compound & space group & system & theory & remark & result & measured \\
\hline
trigonal GaB$_5$N$_4$As$_2$ & P3m1 & P = 2 GPa & GFN1-xTB (tight binding) & - & electronic DOS in a window of about ±0.4 eV centered on the Fermi energy 0.098 states/eV per atom & - \\
orthorhombic CdSnO$_3$ & - & - & DFT-LDA & doubtful: it includes the strain energy of another functional's geometry & energy relative to the R3m phase -215.2 meV per atom & - \\
PtPdSe2S2 & - & sheet, +0.5% uniaxial strain along a shortest lattice vector & PW91 & - & ΔE vs. the undeformed cell 0.212 meV per atom; σ$_{2D}$ (uniaxial, tensile positive) 0.247 N/m & - \\
trigonal ScCuTe$_2$ & P3m1 & under uniaxial strain of +1% in the [11-20] direction & DFT (PBE) & - & calculated lowest direct bandgap 0.671 eV & - \\
AsSb3 & Cm & - & DFT-LDA & - & cell volume per atom 28 Å³ per atom & - \\
SnSi7 & P3m1 & +1% biaxial strain in the (0001) plane & GFN1-xTB (tight binding) & - & ΔE vs. the undeformed cell 2.019 meV per atom; average in-plane normal stress (+ tensile, − compressive) 1.525 GPa & - \\
monoclinic ordered Ga$_{0.25}$Al$_{0.75}$As & P2/m & - & DFT (r2SCAN) & - & electronic DOS in a window of about ±0.2 eV centered on the Fermi energy 0.261 states/eV per atom & - \\
rhombohedral BaZrPI & R3m & - & revTPSS & doubtful & electronic DOS in a window of about ±0.2 eV centered on the Fermi energy 0.365 states/eV per atom & - \\
Li2S & Fm-3m & at 4 GPa & GW (G0W0@PBE) & - & calculated lowest direct bandgap 6.397 eV & - \\
2H-GaSb & - & - & hybrid DFT (HSE06) & - & calculated lowest direct bandgap 0.445 eV & GaSb (P63mc): band gap 0.84 eV (nanostructure, monochromated valence EELS onset) \\
Mn3AgN & P-4m2 & - & MACE-MPA-0 (machine-learned potential) & doubtful & cell volume per atom 12 Å³ per atom & Mn3AgN (Pm-3m): volume 12.99 Å³/atom (diffraction) \\
Sr2HfTiO6 & Pmm2 & - & SevenNet-0 (machine-learned potential) & without LO-TO splitting & highest phonon wavenumber at q = 0 (without LO–TO splitting) 744 cm^-1 & - \\